Simulation summary

Compound & Symmetry & Method & Volume [Å³/atom] & observed \\
\hline
EuGa & C2/m & PBEsol & 23.9 & EuGa (P-1): volume 27.53 Å³/atom (diffraction) \\
AgIn₂SbSe₂ & No. 119 & r2SCAN & 30.5 & - \\